Within r²SCAN, the (103) surface of LaNi2Ge2 (I4/mmm) (no spin) is found to have a vacuum work function of 3.81 eV.
UAl2Si2 (Cmmm) was studied in r²SCAN, where its E_f equals -0.21 eV per atom.
Within GLLB-SC, dolomite-type BaSn(BO3)2 is found to have a calculated energy gap at the GLLB-SC level of 6.87 eV.
Within RPBE, −1% strained Rh(111) at 100 Pa and 60 °C is found to have a lowest exchange energy Eex with the second layer of 0.00 eV and an activation barrier for the O + H reaction of 1.18 eV.
Within r²SCAN+rVV10, RaCu (R-3m) is found to have a volume per atom of 36.8 Å³ per atom.
KBaScGe2O7 (P-1) was studied in r²SCAN with spin-orbit coupling, ΔSCF scaled to measurement, where its Pb²⁺ ¹S₀ → ³P₁ (A band) absorption energy equals 5.01 eV.
Within HSE, matlockite-type BiOCl is found to have a calculated energy gap of 3.56 eV. In the lab, BiOCl (P4/nmm) shows a band gap of 3.19 eV (indirect).
CsCl-type SrTe (Pm-3m) was studied in HSE, where its calculated direct band gap equals 1.06 eV. Measurements on SrTe (Fm-3m) find a smallest direct gap of 3.6 eV (optical spectroscopy).